{"compound": "Mn3 Si1", "space_group": "Pm-3m, no. 221", "method": "HISS", "remark": "doubtful; without LO-TO splitting", "highest Γ-point phonon frequency [1/cm]": 241}
{"compound": "Ga1 Se2 Y1", "space_group": "R-3m, no. 166", "method": "TASK", "average electron effective mass [m0]": 0.63}
{"compound": "N1 Sc1 Zr2", "space_group": "Cmmm, no. 65", "method": "HSE06", "electronic DOS in a window of about ±0.2 eV centered on the Fermi energy [states/eV per atom]": 0.555, "average electron speed at the Fermi level [10⁵ m/s]": 4.474, "Hill-averaged shear modulus GH [GPa]": 32.81, "Hill Young's modulus EH [GPa]": 89.79, "ν_VRH": 0.368, "longitudinal sound speed in the polycrystalline material [km s⁻¹]": 5.347}
{"compound": "ordered WOI3.5Br0.5", "space_group": "P1, no. 1", "method": "r2SCAN+rVV10", "remark": "without LO-TO splitting", "highest Γ-point phonon frequency [1/cm]": 818}
{"compound": "ordered Al0.6Ga0.4As", "space_group": "Imm2, no. 44", "method": "r²SCAN", "V/N [A^3/atom]": 22.8}
{"compound": "ordered GaAs0.5Sb0.5", "space_group": "Cm, no. 8", "system": "[100] axis strained uniaxially by +1.5%", "method": "PBEsol", "V/N [A^3/atom]": 25.7}
{"compound": "La2 O4 Zn1", "space_group": "I4/mmm, no. 139", "method": "vdW-DF2", "formation enthalpy [eV/atom]": -3.13}
{"compound": "Ni1 O2 Rb2", "space_group": "I4/mmm, no. 139", "method": "r²SCAN", "total magnetic moment per atom [μB/atom]": 0.40}
{"compound": "Ca3MgAg2", "space_group": "P4/mmm", "method": "PBEsol", "electronic DOS in a window of about ±0.4 eV centered on the Fermi energy [states/eV per atom]": 0.728}
{"compound": "MgTiIrAl", "space_group": "F-43m", "method": "MACE-MPA-0 (machine-learned potential)", "V/N [A^3/atom]": 15.3}
{"compound": "Ag1 Cu1 Mg1 Sc1", "space_group": "F-43m, no. 216", "method": "PBEsol", "bulk modulus B0 [GPa]": 86}
{"compound": "As1 Si1", "space_group": "R-3m, no. 166", "method": "r²SCAN", "calculated band gap [eV]": 0.75, "experiment": "As1 Si1 (C2/m): band gap 1.45 eV (powder, diffuse reflectance)"}